Calculated properties

cubic NpAl3 (#221) (+4.5% uniaxial strain parallel to [110]) was studied in HSE (remark: not the ground state), where its calculated band gap E_g equals 0.00 eV.
kesterite copper zinc germanium sulfide (-1% uniaxial strain parallel to [110]) was studied in GGA-PBEsol, where its strong optical absorption onset E_onset at 10 μm⁻¹ equals 1.487 eV, its reflectivity at 589 nm equals 26.94 %, its index of refraction at 589 nm equals 2.812, its imaginary part of the refractive index at 589 nm equals 0.929, its index of refraction at 193 nm equals 2.472 and its imaginary part of the refractive index at 193 nm equals 2.151. Measurements on unstrained Cu2ZnGeS4 (I-4) find a refractive index of 2.65 (at 886 nm, variable-angle spectroscopic ellipsometry).
trigonal Sn3Zn3Se4Te2 (#156) was studied in GGA-PBEsol, where its V/N equals 30.6 Å^3/atom.
Within SOGGA, Pb4Zn2Se3Te3 (C2/m) is found to have a ΔH_f of -0.31 eV atom⁻¹.
Within v2-sregTM, monoclinic Zr2Ta2NbRu (#12) is found to have an electronic DOS in a window of about ±0.2 eV centered on the Fermi energy of 0.816 states/eV per atom.
tetragonal ScTaN2O (#99) was studied in WC, where its V/N equals 13.8 Å^3/atom.
Within TM, trigonal ThCu2P2 (#164) is found to have a V/N of 17.5 Å^3/atom. Experimentally, it has a volume of 18.18 Å³/atom (diffraction).
rhombohedral Si7C5Ge2 (#160) was studied in HSE, where its electronic DOS in a window of about ±0.4 eV centered on the Fermi energy equals 0.159 states/eV per atom.
Within GGA-PBEsol, tetragonal Cd4SSe2Te (#123) (at a pressure of 3 GPa) is found to have a V/N of 22.1 Å^3/atom.
tetragonal Na2MgGeS4 (#121) was studied in DFT-LDA, where its ΔH_f equals -1.07 eV atom⁻¹.
Within PBEsol+D3, elpasolite Cs2KGaF6 (+3% uniaxial strain parallel to [001]) is found to have a calculated minimum direct energy gap of 6.015 eV.
AuLiS (Cmcm) was studied in GGA-PBEsol, where its density equals 6.874 g/cc, its average nearest-neighbor distance equals 2.353 Å, its cell length a equals 4.693 Å, its lattice constant b equals 6.441 Å, its unit cell dimension c equals 7.543 Å and its average Li-site bond length (3 nearest neighbors) equals 2.471 Å.
Within MACE-MPA-0 (machine-learned potential), hexagonal CaZnSSe (#186) is found to have a ΔH_f of -1.26 eV atom⁻¹.
tetragonal Pd6AuCu (#123) (+2.4% uniaxial strain parallel to [001]) was studied in GGA-PBEsol, where its V/N equals 14.5 Å^3/atom.
orthorhombic CrSn2 (#70) was studied in SevenNet-0 (machine-learned potential), where its V/N equals 19.9 Å^3/atom. When CrSn2 (Fddd) is measured, the volume is 19.60 Å³/atom (diffraction).
trigonal Na2SrSe2 (#164) (biaxially strained by -1% in the (11-20) plane) was studied in GLLB-SC, where its electron effective mass equals 0.28 m_0.